Crystal  Symmetry  Theory  Result  measured
orthorhombic Cs3GaSn4  Pmmn  r²SCAN  nearest neighbours (Ga–Sn) 2.74 Å; nearest neighbours (Cs–Sn) 3.66 Å  -
hexagonal Ti6MnIn2  P-62m  r²SCAN  mean Bader basin volume (Ti) 13.8 Å³; mean Bader basin volume (Mn) 22.0 Å³; mean Bader basin volume (In) 28.4 Å³  -
RbPbCuS2  P2/c  r2SCAN+rVV10 shifted to the HSE06 gap  refractive index at 589 nm (perpendicular to the bc plane) 2.45; refractive index at 589 nm (along b) 2.94; refractive index at 589 nm (along c) 3.01  -
Ru2ZnB  Cmcm  r²SCAN  colour CIELAB (L*) 79; colour CIELAB (a*) -4; colour CIELAB (b*) 0.00; colour CIELAB (C*) 4  -
SrZnSb2  I4/mmm  r2SCAN+rVV10  volume 27.4 Å³/atom  SrZnSb2 (Pnma): volume 28.08 Å³/atom (diffraction)
monoclinic C14H12N2S4  P21/c  r2SCAN+rVV10  calculated least direct gap 3.34 eV  -
monoclinic KCe3S6  P21/m  r2SCAN+rVV10  mean Bader basin volume (K) 21.7 Å³; mean Bader basin volume (Ce) 18.9 Å³; mean Bader basin volume (S) 30.3 Å³  -
tetragonal NiPdGaAl  P4mm  r²SCAN  mean Bader charge (Ni) -1.07 e; mean Bader charge (Pd) -1.16 e; mean Bader charge (Ga) 0.37 e; mean Bader charge (Al) 1.86 e  -